First-principles data

[GGA-PBEsol] CdHgSTe (11-20) surface in R3m, 8.7 Å thick film: ionization potential = 5.39 eV
[r²SCAN+SOC] alpha-molybdenum diboride (11-20) surface, 9.1 Å thick film: work function = 5.34 eV
[GGA-PBE] HfSiO4 in I41/amd, (110) surface, 9.4 Å film: electron affinity = 3.45 eV
[GGA-PBE] SiGeC2O8 in P1 (remark: doubtful): theoretical band gap = 4.20 eV
[vdW-DF-cx] NbWSe4 in Cm, 2D sheet, 2 monolayers: work function = 5.55 eV
[r²SCAN] Ta2NbSi6 (001) surface in C222, 6.6 Å thick film: theoretical band gap = 0.00 eV
[PW91] SnSiGe2 in P-4m2: volume = 26.2 Å³ per atom
[GGA-PBEsol] lanthanum hexaboride in Pm-3m, Al-on-B substitution, with 4.17% aluminum (remark: doubtful): density of states within about 0.4 eV of the Fermi level = 0.139 states/eV per atom
[GGA-PBE] PtZnO2 in P4/nmm, 2D sheet, 1L: hole mass (harmonic mean over directions) = 1.288 m_e
[GGA-PBE] Zr2S2SeTe in Pm (remark: doubtful): density of states within about 0.2 eV of the Fermi level = 0.128 states/eV per atom
[HSE06@PBE] In2GaP3 (100) surface in Imm2, 6.1 Å thick film: theoretical band gap = 1.18 eV
[GGA-PBE] NiAl in Pmmn, (001) surface, 20.4 Å film: surface energy = 1.21 J/m²
[GGA-PBE] rock-salt CaO in Fm-3m, (001) surface, 19.4 Å film: ionization potential = 4.07 eV
[PET-MAD-S 1.6 (machine-learned potential)] NbMoN2 in P-6m2: elastic constant C44 = 146.2 GPa
[GGA-PBEsol] VW3 (010) surface in Cmmm, 8.9 Å thick film: density of states within about 0.2 eV of the Fermi level = 0.783 states/eV per atom
[PBEsol+D3(BJ)] CsK (101) surface in P4/mmm, 11.7 Å thick film: density of states within about 0.2 eV of the Fermi level = 0.918 states/eV per atom
[GGA-PBE] RuFe2 in Fmmm, (100) surface, 4.3 Å film: surface energy = 2.61 J/m²
[vdW-DF2] CaZnCd2O4 in P-42m: theoretical band gap = 0.88 eV
[GGA-PBE] FeNi (11-20) surface in R-3m, 6.3 Å thick film: surface energy = 2.18 J/m²
[r²SCAN] 1T-PtSe2 in P-3m1, sheet, 1 layer: theoretical band gap = 1.55 eV [expt.: PtSe2 (1T bilayer, P-3m1): band gap = 0.62 eV (few layers, film, 2 layers, scanning tunneling spectroscopy)]
[GGA-PBEsol] scheelite lanthanum niobate (001) surface, 8.6 Å thick film: electron affinity = 2.95 eV
[GGA-PBE] antimony in C2/m, ε_biaxial = -1%, strain plane (10-10) (remark: doubtful): density of states within about 0.4 eV of the Fermi level = 0.169 states/eV per atom
[DFT-LDA] molybdenum (111) surface in Im-3m, 10.0 Å thick film: work function = 3.72 eV [expt.: work function = 4.3 eV (single crystal, (111) face, thermionic emission)]
[GGA-PBE] W2Mo5 (110) surface in C2/m, 8.7 Å thick film: work function = 4.37 eV
[r²SCAN] indium (111) surface in Im-3m, 15.1 Å thick film (remark: doubtful): density of states within about 0.2 eV of the Fermi level = 0.319 states/eV per atom
[DFT-LDA] Al3PN2 (110) surface in Cmc21, 10.1 Å thick film: electron affinity = 3.75 eV
[GGA-PBE] cubic perovskite strontium titanate, neutral vacancy on the Ti sublattice, 40-atom supercell (remark: doubtful: the moment doesn't fit the electron count, so bands are partly filled on this k-mesh): net spin moment of the cell = 3.333 μB, largest spin moment on one atom = 0.351 μB
[HSE06@PBE] Zn2SSe (11-20) surface in R3m, 7.9 Å thick film: ionization potential = 6.63 eV
[PET-MAD-S 1.6 (machine-learned potential)] BaPb (010) surface in Cmcm, 12.9 Å thick film: surface energy = 0.29 J/m²
[PET-OMAD-S (machine-learned potential)] CdMg3S3Se in R3m: elastic constant C44 = 13.29 GPa, highest zone-centre vibration of the computed cell = 330.8 cm⁻¹, Poisson's ratio (Hill average) = 0.370, longitudinal speed of sound in a polycrystal = 4.876 km/s, transverse speed of sound in a polycrystal = 2.217 km/s, elastic Debye temperature = 258.3 K
[GGA-PBEsol] InB3N4 in P-43m: density = 5.284 g/cm³, mean distance to the nearest neighbour = 1.705 Å, lattice constant a = 3.998 Å, mean distance from B to its 4 nearest neighbours = 1.667 Å, mean distance from In to its 4 nearest neighbours = 1.966 Å
[EAM (force field)] Ni2Cu3 (100) surface in C2/m, 3.6 Å thick film: surface energy = 2.76 J/m²